Computed values

When Co$_2$NiO$_4$Si in No. 42 is calculated with r2SCAN, the cell volume per atom is 10.9 Å3/atom.

We ran PBEsol on Ca$_2$CuNi$_2$ in No. 71 and found that its cell volume per atom is 17.8 Å3/atom.

We ran PET-OMat-S (machine-learned potential) on cubic perovskite FeO$_3$Sr (-1% equibiaxial strain in (001)) and found that its cell volume per atom is 11.7 Å3/atom.

We ran PBEsol on K2NaLiPbO4 in Cm and found that its cell volume per atom is 15.1 Å3/atom.

We ran SevenNet-0 (machine-learned potential) on Mn$_2$NRh in No. 187 and found that its cell volume per atom is 10.9 Å3/atom.

We ran PBEsol on CdSr$_5$ in No. 123 and found that its cell volume per atom is 44.9 Å3/atom.

When ScBN2 in Pmma is calculated with r2SCAN+rVV10, the cell volume per atom is 10.0 Å3/atom.

We ran LDA on AgC5N6H3 in P21/c and found that its cell volume per atom is 9.7 Å3/atom. Experimentally, it has a volume of 10.72 Å³/atom (273 K, diffraction).

We ran PBEsol on AgNi$_3$SbSn$_2$ in No. 8 (+3% equibiaxial strain in (100)) and found that its cell volume per atom is 17.2 Å3/atom.

When HfPd$_9$Si$_2$ in No. 123 is calculated with PET-MAD-S 1.6 (machine-learned potential), the cell volume per atom is 14.7 Å3/atom.

When Ba$_2$BiInO$_6$ in No. 123 (P4/mmm-type order, 33% pairs of dissimilar atoms) is calculated with PBEsol, the cell volume per atom is 15.2 Å3/atom.

We ran LDA on Br$_4$Cl$_2$In$_2$Pd in No. 139 and found that its cell volume per atom is 25.1 Å3/atom.

We ran r2SCAN on GePb$_7$Sn$_8$ in No. 81 (-0.8% equibiaxial strain in (110)) and found that its cell volume per atom is 37.0 Å3/atom.

When Na$_2$Se$_4$SnZn in No. 121 (I$\bar{4}$2m-type order, 33% pairs of dissimilar atoms) is calculated with SOGGA, the cell volume per atom is 22.4 Å3/atom.

We ran optPBE-vdW on cinnabar (HgS) (external pressure of 1 GPa) and found that its cell volume per atom is 25.0 Å3/atom. Experimentally, HgS (P3221) at ambient pressure has a volume of 23.55 Å³/atom (diffraction).

We ran r2SCAN on Ni$_3$Pb in No. 221 and found that its cell volume per atom is 13.4 Å3/atom.

We ran LDA on CrRh$_2$Sn in No. 139 and found that its cell volume per atom is 14.4 Å3/atom.

We ran PBEsol on AsBaO$_6$V in No. 162 and found that its cell volume per atom is 13.6 Å3/atom.

When Ag$_4$SrZn in No. 187 (+3% equibiaxial strain in (0001)) is calculated with SevenNet-0 (machine-learned potential), the cell volume per atom is 22.7 Å3/atom.

When Ag$_2$Li in No. 227 is calculated with OFR2, the cell volume per atom is 18.8 Å3/atom.

We ran r2SCAN on RuZn$_7$ in No. 225 (under uniaxial strain of -2% in the [001] direction) and found that its cell volume per atom is 13.7 Å3/atom.

When AgBiCa in No. 129 is calculated with PET-OMat-S (machine-learned potential), the cell volume per atom is 27.6 Å3/atom.

We ran r2SCAN on Nb2RuCu3 in P63/mmc and found that its cell volume per atom is 14.0 Å3/atom.

When C$_{18}$H$_4$Cl$_4$N$_4$S$_4$ in No. 2 (external pressure of 1.5 GPa) is calculated with PET-MAD-S 1.6+D3(BJ) (machine-learned potential), the cell volume per atom is 12.4 Å3/atom. Experiment gives C18H4Cl4N4S4 (P-1) at ambient pressure a volume of 13.47 Å³/atom (93 K, diffraction).